Q: What does r²SCAN+rVV10 give for SbBO3 in R3m?
A: The volume per atom is 12.6 Å3/atom.

Task: estimate the r2SCAN result for SrNi4 in R-3m, No. 166.
Answer: volume per atom 20.0 Å3/atom

Q: What does r2SCAN give for InS in Pnnm, No. 58?
A: The volume per atom is 24.9 Å3/atom.
Experimentally, InS (Pnnm) has a volume of 23.29 Å³/atom (diffraction).

Q: What does r2SCAN give for UVB4 in Cmmm, No. 65?
A: The volume per atom is 10.0 Å3/atom.

Q: What does r²SCAN+rVV10 give for Eu2Bi2S5 in P-3m1?
A: The volume per atom is 25.8 Å3/atom.

Q: What does r²SCAN+U give for Mn(SeO3)2 in P21/c, No. 14?
A: The volume per atom is 14.0 Å3/atom.

Q: What does PBE give for La3Cu3Bi4 in I-43d, No. 220?
A: The volume per atom is 25.9 Å3/atom.

Task: estimate the r2SCAN result for BaMnSb2 in P4/nmm, No. 129.
Answer: volume per atom 31.0 Å3/atom
In the lab, BaMnSb2 (I4/mmm) shows a volume of 31.22 Å³/atom (diffraction).

Task: estimate the r2SCAN result for Gd3FeAl5 in P-3m1.
Answer: volume per atom 20.0 Å3/atom

Task: estimate the r2SCAN result for Ca3Ni5Ga in C2/c, No. 15.
Answer: volume per atom 15.7 Å3/atom

Q: What does r2SCAN give for RbAgO2 in Cmcm, No. 63?
A: The volume per atom is 21.2 Å3/atom.

Q: What does PBE give for CrMnAs2 in Pmn21, No. 31?
A: The volume per atom is 14.8 Å3/atom.